{"compound": "CdAs", "space_group": "Pbca", "method": "DFT (PBE)", "enthalpy of formation [eV per atom]": -0.08}
{"compound": "PbSnSSe", "space_group": "P4/mmm", "system": "+2% uniaxial strain along [110], other dimensions held", "method": "DFT (PBE)", "remark": "without LO-TO splitting", "highest phonon wavenumber at q = 0 (without LO–TO splitting) [1/cm]": 101}
{"compound": "BeBr2", "space_group": "Ibam", "method": "r2SCAN+D3(BJ)", "lowest optical-branch frequency at the BZ center (negative for an imaginary mode) [1/cm]": 51.64}
{"compound": "nitratine (NaNO3)", "space_group": "R-3c", "system": "+0.75% biaxial strain in the (0001) plane", "measured": "unstrained NaNO3 (R-3c): volume 12.48 Å³/atom (293 K, diffraction)", "method": "DFT (PBEsol)", "V/N [Å³/atom]": 12.5}
{"compound": "NbSSe", "space_group": "P-6m2", "method": "PBE+D3(BJ)", "lattice parameter a [angstrom]": 3.359, "c [angstrom]": 11.83, "D_calc [g/cm^3]": 5.860, "⟨dNN⟩ [angstrom]": 2.530}
{"compound": "manganese gallate", "space_group": "Fd-3m", "method": "WC", "remark": "not the ground state", "calculated bandgap [eV]": 0.37}
{"compound": "monoclinic zirconia", "system": "(100) biaxial strain, ε = +1.6%", "method": "DFT (PBE)", "strain energy Es [meV/atom]": 6.366, "average in-plane stress (tensile positive) [GPa]": 5.421}
{"compound": "Co3Ni2", "space_group": "C2/m", "measured": "Co0.6Ni0.4 (alloy, Fm-3m): saturation moment per atom 1.33 μB", "method": "DFT (PBEsol)", "net magnetization [μ_B/atom]": 1.23}
{"compound": "CrVO3", "space_group": "R3", "method": "DFT (PBE)", "D_calc [g/cm^3]": 5.095, "⟨dNN⟩ [angstrom]": 1.963, "lattice parameter a [angstrom]": 4.951, "c [angstrom]": 13.90, "Cr-site bond length averaged over the 6 nearest neighbours [angstrom]": 2.008}
{"compound": "HfTiGe2O8", "space_group": "Pm", "system": "+2.4% [010] uniaxial strain, lateral dimensions fixed", "method": "DFT (PBE)", "calculated bandgap [eV]": 3.38}
{"compound": "Cs2Sr8Si3S5", "space_group": "Fmm2", "method": "r2SCAN meta-GGA", "remark": "doubtful", "DOS within ~0.4 eV of EF [states/eV per atom]": 0.454}
{"compound": "niobium monohydride", "space_group": "I4/mmm", "system": "(001) biaxial strain, ε = +1.5%", "method": "DFT (PBEsol)", "V/N [Å³/atom]": 10.0}
{"compound": "LaGaSe3", "space_group": "Pm-3m", "method": "DFT (PBE)", "D_calc [g/cm^3]": 5.905, "⟨dNN⟩ [angstrom]": 2.709, "lattice parameter a [angstrom]": 5.004, "minimum nearest-neighbour distance for Ga [angstrom]": 2.502}
{"compound": "ordered Sn0.25Si0.75O2", "space_group": "Fmm2", "method": "revPBE", "CBM effective mass [m_0]": 0.88}
{"compound": "CuTlO2", "space_group": "P63/mmc", "system": "12 GPa", "method": "SevenNet-0 (machine-learned potential)", "ΔH relative to P4/mmm [meV/atom]": 25.34}
{"compound": "rutile hafnium oxide", "measured": "HfO2 (phase not stated): Poisson's ratio 0.2", "method": "r2SCAN meta-GGA", "C33 [GPa]": 488.3, "C44 [GPa]": 109.4, "ν (Hill average)": 0.294}
{"compound": "HfZrO4", "space_group": "Pmmn", "method": "revTPSS", "CBM effective mass [m_0]": 0.90}
{"compound": "ordered PbSe0.5Te0.5", "space_group": "R-3m", "method": "DFT-LDA", "V/N [Å³/atom]": 29.5}
{"compound": "spinel Ni3O4", "method": "DFT (PBE)", "DOS within ~0.4 eV of EF [states/eV per atom]": 0.700}
{"compound": "Zn2AsBr", "space_group": "P2", "system": "+1.6% equibiaxial strain in (001), other strain components zero", "method": "PBE+D3(BJ)", "⟨dNN⟩ [angstrom]": 2.425, "minimum first-shell distance around As [angstrom]": 2.384, "longest As–X distance (X = first-shell neighbor) [angstrom]": 2.554}
{"compound": "W2ReMoO8", "system": "2D form, -0.75% equibiaxial in-plane strain", "method": "DFT-LDA", "DOS within ~0.2 eV of EF [states/eV per atom]": 0.391}
{"compound": "ordered Sn0.5Si0.5C", "space_group": "R3m", "method": "GLLB-SC", "orientationally averaged effective hole mass (harmonic average) [m_0]": 0.383}
{"compound": "SnPt2Se6", "system": "sheet", "method": "DFT-LDA", "valence band maximum below the vacuum level [eV]": 5.57}
{"compound": "In3GaSe4", "space_group": "I422", "system": "-2.4% biaxial strain in the (110) plane", "method": "PET-MAD-S 1.6 (machine-learned potential)", "V/N [Å³/atom]": 26.4}